First-principles data

At the LDA level, Si4C3Ge (space group P63mc) shows a formation energy per atom of 0.1 eV atom⁻¹. At the LDA level, Ag7In3 (space group P3m1) ((0001) biaxial strain, ε = -1.5%) shows a volume per atom of 18 A^3/atom. At the PBE+D3(BJ) level, α-SnO (space group P4/nmm) (-0.75% biaxial strain in the (001) plane) shows a strain perpendicular to the (001) plane of 0.416 %. According to PBE, Rb2NiP2 (space group Cmcm) has a net magnetic moment μ of 0.0 μB/atom. At the r²SCAN level, Si (space group P63/mmc) (remark: doubtful) shows a mean carrier speed at the Fermi energy of 15.14 10⁵ m/s. According to BLYP, an atomically thin sheet of Zr2PtSe6 has an electron affinity (EA) of 4.4 eV. According to revPBE, ordered W0.5Mo0.5O3 (space group Pmm2) has a calculated energy band gap of 0.2 eV. According to HSEsol, ruthenium dioxide (space group Pa-3) has a calculated energy band gap of 0.0 eV. Measurements on RuO2 (phase not stated) find a band gap of 0 eV (metallic, no gap). According to r²SCAN, Cd2Zn3SeTe4 (space group R3m) (under 2 GPa pressure) has a calculated energy band gap of 1.1 eV. According to PBEsol, Fe3Co7 (space group Amm2) (-1% biaxial strain in the (001) plane) has a net magnetic moment μ of 1.7 μB/atom. At the WC level, α-tungsten trioxide (space group P4/nmm) (+1.6% biaxial strain parallel to (001), zero out-of-plane strain) shows a calculated energy band gap of 0.4 eV. In experiments on unstrained WO3 (P21/c), the band gap is 2.6 eV. According to CHGNet 0.3.0 (machine-learned potential), Pb3Si3WO12 (space group R3) (remark: without LO-TO splitting) has a highest phonon wavenumber at q = 0 (without LO–TO splitting) of 907 1/cm. According to PBEsol, GaAl6P7 (space group R3m) (+1% uniaxial deformation along [1-100]) has a lattice parameter c of 66.14 Å, a D_calc of 2.592 g/cc, a mean distance to the closest neighbouring atom of 2.368 Å, a distance from phosphorus to the closest atom in its first coordination shell of 2.361 Å, a longest center-to-vertex distance in the P coordination polyhedron of 2.377 Å and a mean transverse strain ε_trans of -0.257 %. At the rev-vdW-DF2 level, an atomically thin sheet of AuC12 shows a mean density of states in a window of roughly ±0.2 eV centred on EF of 0.102 states/eV per atom. According to B3PW91, rock-salt calcium selenide (space group Fm-3m) (+1.12% shear, axes [001] and [110]) has a calculated energy band gap of 3.4 eV. Experimentally, unstrained CaSe (NaCl type, Fm-3m) has a band gap of 3.85 eV (single crystal, 2 K, indirect, X conduction band to Γ valence band). According to PBEsol, CaHgAsI (space group Pmm2) has a volume per atom of 39 A^3/atom. According to PET-OMat-S (machine-learned potential), Fe4CoNi3 (space group P4mm) ((100) biaxial strain, ε = +2.4%) has a volume per atom of 12 A^3/atom. According to PBEsol, CsBrF (space group I4/mmm) (remark: without LO-TO splitting) has a highest phonon wavenumber at q = 0 (without LO–TO splitting) of 284 1/cm. According to PBE, chromium vanadate (space group I41md) has a net magnetic moment μ of 0.5 μB/atom. According to GFN1-xTB (tight binding), SnSi3Ge4 (space group R3m) (-1.5% biaxial strain in the (0001) plane) has a volume per atom of 24 A^3/atom. According to PBEsol, erbium niobate (space group I-4m2) has an a of 3.993 Å, a lattice parameter c of 10.81 Å, a D_calc of 6.247 g/cc, a mean distance to the closest neighbouring atom of 2.005 Å, a distance from niobium to the closest atom in its first coordination shell of 1.955 Å and a longest center-to-vertex distance in the Nb coordination polyhedron of 2.016 Å. At the RPBE level, Ru4PbSi3 (space group R3) shows a formation energy per atom of -0.2 eV atom⁻¹. At the revPBE level, Zr3Ag (space group Pm-3m) ((001) biaxial strain, ε = -0.5%) shows a calculated energy band gap of 0.0 eV. According to PET-OMAD-S (machine-learned potential), silver orthovanadate (space group P-1) ((001) biaxial strain, ε = +2%) has a volume per atom of 14 A^3/atom. Experiment gives unstrained Ag3VO4 (C2/c) a volume of 14.55 Å³/atom (153 K, diffraction).